Computed values

formula, symmetry, system, method, remark, result, experiment
CrN, I4/mmm, "under biaxial strain of +1% in the (001) plane, other dimensions fixed", LDA, -, largest spin moment on one atom 2.089 μB, "unstrained CrN (orthorhombic, Pnma): ordered moment 2.4 μB (for Cr)"
Ni4CoSi10, R-3m, +0.75% strain applied along the [0001] axis, SevenNet-0 (machine-learned potential), -, "energy relative to the unstrained cell 0.184 meV/atom; uniaxial stress, positive in tension 0.616 GPa", -
Co8Ta3Ti, P3m1, +0.75% strain applied along the [0001] axis, LDA, -, mean transverse strain -0.201 %, -
TaAl, P4/mmm, -, PBEsol, -, "Drude plasma energy (mean over directions) 5.336 eV; Drude plasma energy (in the basal plane) 4.692 eV; Drude plasma energy (along c) 6.434 eV; resistivity times mean free path, ρλ (mean over directions) 13.14 10⁻¹⁶ Ω m²; resistivity times mean free path, ρλ (in the basal plane) 16.17 10⁻¹⁶ Ω m²; resistivity times mean free path, ρλ (along c) 9.563 10⁻¹⁶ Ω m²", -
BiMn, P63/mmc, (0001) plane strained biaxially by +1.2%, rVV10, doubtful, energy relative to the unstrained cell 2.067 meV/atom, -
Ti3Mo2N5, Immm, -, LDA, -, density of states within about 0.2 eV of the Fermi level 0.416 states/eV per atom, -
YLaO3, P3m1, +2% strain applied along the [0001] axis, MACE-MPA-0 (machine-learned potential), -, volume 15.3 Å³ per atom, -
TaN, P-62m, -, PBEsol, -, volume 11.2 Å³ per atom, volume 11.34 Å³/atom (diffraction)